We ran DFT (PBEsol) on InAlN2 (P3m1) and found that its elastic constant C13 is 96.04 GPa, its elastic constant C33 is 332.1 GPa, its elastic constant C44 is 62.33 GPa, its Poisson's ratio (Hill) is 0.297, its Vickers hardness (empirical model) is 11.47 GPa and its longitudinal wave velocity of the polycrystalline aggregate is 6.942 km/s. We ran LAK on IrCo (R-3m) and found that its DOS within ~0.4 eV of EF is 1.002 states/eV per atom and its largest atomic spin magnetic moment is 2.036 μ_B. When CdHgTe2 (P-6m2) is calculated with DFT (PBE), the volume per atom is 35.9 Å^3/atom. When modified-fluorite ruthenium dioxide is calculated with DFT (PBEsol), the volume per atom is 9.3 Å^3/atom. Experiment gives RuO2 (P42/mnm) a volume of 10.46 Å³/atom (diffraction).